Calculated properties

Crystal & Symmetry & Case & lab value & Method & Remark & Result \\
\hline
tetragonal NiS$_4$Y$_5$ & I4/m, no. 87 & - & - & r²SCAN & - & stiffness matrix element C33 184.2 GPa; stiffness matrix element C44 40.61 GPa; Poisson's ratio from the Hill-averaged bulk and shear moduli 0.260; speed of sound (longitudinal, polycrystalline) 5.564 km s⁻¹; polycrystalline transverse sound velocity 3.169 km s⁻¹; Debye temperature from elastic constants 377.3 K \\
ZnCd2Sn3O6 & P4mm & at 2 GPa & - & rev-vdW-DF2 & - & cell parameter a 3.985 Å; lattice parameter c 12.14 Å; crystal density 6.392 g cm⁻³; nearest-neighbor distance averaged over all atoms 2.183 Å; minimum first-shell distance around Sn 2.228 Å; maximum distance from Sn to its first-shell neighbors 2.337 Å \\
triclinic C$_{10}$H$_{10}$I$_2$CdN$_6$O$_2$ & P$\bar{1}$, no. 2 & - & - & rVV10 & - & crystal density 2.630 g cm⁻³; nearest-neighbor distance averaged over all atoms 1.301 Å; cell parameter a 4.133 Å; unit-cell edge length b 6.791 Å; lattice parameter c 14.16 Å; I-site bond length averaged over the 6 nearest neighbours 2.972 Å \\
cubic BiCl$_6$Cs$_2$Li & Fm$\bar{3}$m, no. 225 & - & - & GGA-PBEsol & - & computed energy band gap 3.49 eV \\
tetragonal PbSc$_2$ & P4/nmm, no. 129 & - & - & HSE06 & doubtful: it includes the strain energy of another functional's geometry & ΔE$_f$ -0.54 eV per atom \\
monoclinic F$_2$PtS$_2$ & C2/m, no. 12 & at 4.5 GPa & - & r2SCAN+rVV10 & - & unit-cell edge length b 3.121 Å; lattice parameter c 8.308 Å; crystal density 5.993 g cm⁻³; nearest-neighbor distance averaged over all atoms 1.959 Å; minimum first-shell distance around Pt 2.017 Å; maximum distance from Pt to its first-shell neighbors 2.017 Å \\
monoclinic GeMg$_2$O$_4$ & C2/m, no. 12 & on the lattice of Mg2SnO4 & - & HSE06 & - & k at 589 nm 0.000 \\
rhombohedral Li$_6$O$_6$U & R$\bar{3}$m, no. 166 & +3% uniaxial strain along [1-100] & - & r²SCAN & - & computed lowest direct bandgap 2.362 eV \\
fluorite-type O$_2$Si & Fm$\bar{3}$m, no. 225 & - & O2Si (P42/mnm): optical gap 8.75 eV (single crystal, 290 K, optical absorption threshold) & r2SCANh & - & computed lowest direct bandgap 3.486 eV \\
orthorhombic AuRbSe & Cmcm, no. 63 & - & a = 6.782, b = 8.332, c = 6.744 Å (diffraction, on the paper's own axes) & GGA-PBEsol & - & cell parameter a 6.762 Å; unit-cell edge length b 8.361 Å; lattice parameter c 6.787 Å; crystal density 6.255 g cm⁻³; nearest-neighbor distance averaged over all atoms 2.760 Å; minimum first-shell distance around Rb 3.434 Å \\
LuBiO4 & I41/amd & - & - & HSE06 & doubtful: the cell is unstable against strain in DFT & Hill shear modulus 32.31 GPa; E$_{Hill}$ 89.34 GPa; stiffness matrix element C11 203.3 GPa; stiffness matrix element C12 52.42 GPa; stiffness matrix element C13 92.62 GPa; stiffness matrix element C33 296.8 GPa \\
tetragonal SnU & P4/mmm, no. 123 & - & - & GGA-PBEsol & - & cell parameter a 3.035 Å; lattice parameter c 4.906 Å; crystal density 13.11 g cm⁻³; nearest-neighbor distance averaged over all atoms 3.035 Å; shortest Sn nearest-neighbor distance 3.035 Å \\
rhombohedral ordered In$_{0.5}$Ga$_{0.5}$F$_3$ & R$\bar{3}$, no. 148 & - & - & SevenNet-l3i5 (machine-learned potential) & - & Hill shear modulus 30.12 GPa; E$_{Hill}$ 66.21 GPa; stiffness matrix element C11 58.90 GPa; stiffness matrix element C12 -11.48 GPa; stiffness matrix element C13 24.96 GPa; stiffness matrix element C33 87.76 GPa \\
hexagonal AlTi$_3$ & P6$_3$/mmc, no. 194 & -2.4% biaxial strain in the (10-10) plane & - & r2SCAN+D3(BJ)-ATM & - & E$_{strained}$ − E$_{unstrained}$ 14.02 meV/atom; mean in-plane stress σ$_∥$ (positive = tensile) -5.902 GPa \\
triclinic C$_4$H$_5$N$_3$O$_2$ & P1, no. 1 & at 6 GPa & - & MN12-SX & - & computed lowest direct bandgap 3.013 eV; hole eff. mass (directional harmonic avg.) 1.424 m0 \\
SrSi4O9 & C2 & - & - & r2SCAN+rVV10 & doubtful & hole eff. mass (directional harmonic avg.) 2.211 m0 \\
Nb3Ta2W3 & Immm & - & - & HISS & - & computed energy band gap 0.00 eV \\
AlSbSe & P21/m & - & - & LDA & - & computed energy band gap 0.88 eV \\
hexagonal delafossite CuO$_2$Y & - & +1.2% biaxial strain in the (10-10) plane & - & DD-RSH-CAM & - & computed lowest direct bandgap 5.081 eV \\
rhombohedral Se$_5$TeZr$_3$ & R3, no. 146 & - & - & HSE03 & - & computed lowest direct bandgap 1.335 eV \\
rhombohedral BrH$_2$La & R$\bar{3}$m, no. 166 & +2.25% shear strain between [11-20] and [0001] & - & rev-vdW-DF2 & - & hole eff. mass (directional harmonic avg.) 0.603 m0; E$_{strained}$ − E$_{unstrained}$ 0.280 meV/atom; shear component of the stress tensor 0.213 GPa \\
triclinic C$_4$H$_6$N$_4$O$_3$S$_2$ & P$\bar{1}$, no. 2 & - & - & r2SCAN-L & - & computed energy band gap 3.33 eV \\
monoclinic CoSc$_5$ & C2/m, no. 12 & - & - & vdW-DF & - & mean density of states in a window of roughly ±0.2 eV centred on E$_F$ 1.357 states/eV per atom \\
rhombohedral La$_2$LuNi$_9$ & R$\bar{3}$m, no. 166 & - & - & r²SCAN & - & crystal density 9.340 g cm⁻³; nearest-neighbor distance averaged over all atoms 2.535 Å; cell parameter a 4.915 Å; lattice parameter c 25.01 Å; Lu-site bond length averaged over the 20 nearest neighbours 3.077 Å \\
tetragonal Ag$_2$PdY$_3$ & P4/mmm, no. 123 & - & - & PET-OMat-S (machine-learned potential) & without LO-TO splitting & top zone-centre optical mode 146 cm^-1 \\
triclinic F$_6$InPd & P$\bar{1}$, no. 2 & - & - & GGA-PBEsol & - & mean atomic volume 14.0 Å³/atom \\
cubic CeInPt$_4$ & F$\bar{4}$3m, no. 216 & +2% biaxial strain in the (001) plane & - & r2SCAN+SOC & - & mean density of states in a window of roughly ±0.2 eV centred on E$_F$ 0.902 states/eV per atom \\
Fe10CoPd & C2/m & +1% uniaxial strain along [010] & - & GGA-PBEsol & - & magnetic moment per atom 2.26 μ_B/atom \\
orthorhombic Co$_6$Fe$_5$Ga & Cmmm, no. 65 & - & - & r²SCAN & - & mean atomic volume 11.5 Å³/atom \\
orthorhombic Ag$_2$BiPd$_3$ & Cmmm, no. 65 & - & - & HSE06 & - & mean density of states in a window of roughly ±0.2 eV centred on E$_F$ 0.316 states/eV per atom \\
cubic HfPbSe$_3$ & Pm$\bar{3}$m, no. 221 & - & - & SevenNet-0 (machine-learned potential) & - & ΔE$_f$ -0.80 eV per atom \\
monoclinic Au$_4$GeSb$_2$Sn & P2/m, no. 10 & - & - & PET-MAD-S 1.6 (machine-learned potential) & doubtful: it relaxed to a cell whose proportions differ from the given one's by over 8% & mean atomic volume 22.1 Å³/atom \\